First-principles data

We ran r2SCAN on K4MnSi2O7 in P-1 and found that its maximum local spin moment is 4.460 μB.

When EuNi2Ge3 in I4/mmm, tetragonal is calculated with PBE+U, the maximum local spin moment is 6.690 μB.

When Sn5ZrMn4O15 in Cmm2 is calculated with r2SCAN, the maximum local spin moment is 3.760 μB.

When Co2Si in Fm-3m, cubic (ferromagnetic order) is calculated with revPBE, the maximum local spin moment is 0.268 μB.

We ran PBEsol on KFeS2 in C2, monoclinic (fixed KFeSe2 cell) and found that its maximum local spin moment is 2.746 μB. When unstrained KFeS2 (C2/c) is measured, the ordered moment is 2.43 μB (powder, for Fe, neutron diffraction).

When Ba3Mo2MnO9 in P6_3/mmc, hexagonal is calculated with PBE+U, the maximum local spin moment is 4.590 μB.

We ran r2SCAN on Cs2VF6 in Cmcm, orthorhombic and found that its maximum local spin moment is 0.960 μB.

We ran HSE06 on Mg3MnZn2O6 in P3m1, trigonal (25% unlike-species pairs, P3m1 ordering) (remark: not the ground state) and found that its maximum local spin moment is 4.010 μB.

When Gd9Nb4As in P6_3/mmc, hexagonal is calculated with PBE+U, the maximum local spin moment is 7.150 μB.

We ran PBEsol on YbMn2Sb2 in P-3m1, trigonal ((0001) in-plane biaxial strain of -1%) (remark: 4f moments left out) and found that its maximum local spin moment is 3.610 μB, its E_strain is 1.343 meV atom⁻¹ and its mean biaxial stress (tension positive) is -0.787 GPa. In the lab, unstrained YbMn2Sb2 (trigonal CaAl2Si2-type, P-3m1) shows an ordered moment of 3.6 μB (for Mn, neutron diffraction).

We ran PBE+U on Ca4FeWO8 in Cmmm and found that its maximum local spin moment is 3.740 μB.

When Cu2CoAl in P3m1, trigonal is calculated with PBEsol (remark: doubtful), the maximum local spin moment is 1.031 μB.

We ran HSE06 on Ba2TiRuO6 in P4/mmm (remark: doubtful) and found that its maximum local spin moment is 1.129 μB.

We ran LDA on NbMo2ReS8 in P3m1, trigonal ((0001) in-plane biaxial strain of +1.5%) (remark: doubtful) and found that its maximum local spin moment is 0.139 μB.

When cubic SrVO3 (ferromagnetic order) is calculated with HSEsol (remark: doubtful), the maximum local spin moment is 1.051 μB.

When AgMoP2Se6 in C2, monoclinic is calculated with r2SCAN+rVV10, the maximum local spin moment is 2.361 μB.

We ran HSE03 on Cr3AgN in P-4m2, tetragonal and found that its maximum local spin moment is 2.723 μB.

We ran PBEsol on Cs2MoNaF6 in Fm-3m, cubic ((111) in-plane biaxial strain of -2.4%) and found that its maximum local spin moment is 2.500 μB.

When LiCr2InF8 in I422, tetragonal (opposite spins on successive (101) layers) is calculated with revPBE, the maximum local spin moment is 3.451 μB.

When KMoIn2F6 in Fm-3m, cubic is calculated with HSE06@PBE, the maximum local spin moment is 2.452 μB.

We ran PBE on LaVCuGe in Pnma, orthorhombic and found that its maximum local spin moment is 2.230 μB.

When Na2ScNiF7 in Imma, orthorhombic is calculated with r2SCAN, the maximum local spin moment is 1.760 μB.

When TaMo3S5Se3 in P3m1, trigonal ((0001) in-plane biaxial strain of +2%) is calculated with r2SCAN+rVV10 (remark: doubtful), the maximum local spin moment is 0.452 μB.

When K4MgNi3F12 in Im-3m, cubic is calculated with PBE+U, the maximum local spin moment is 1.840 μB.